When NiAs-type aluminum phosphide [P63/mmc] is calculated with GFN1-xTB (tight binding), the volume per atom is 17.5 A^3/atom.
Experimentally, unstrained Ta2C (P-3m1) has a volume of 13.77 Å³/atom (293 K, diffraction). When anti-CdI2-type tantalum hemicarbide (-1.2% (0001) biaxial strain) is calculated with DFT-LDA, the volume per atom is 13.1 A^3/atom.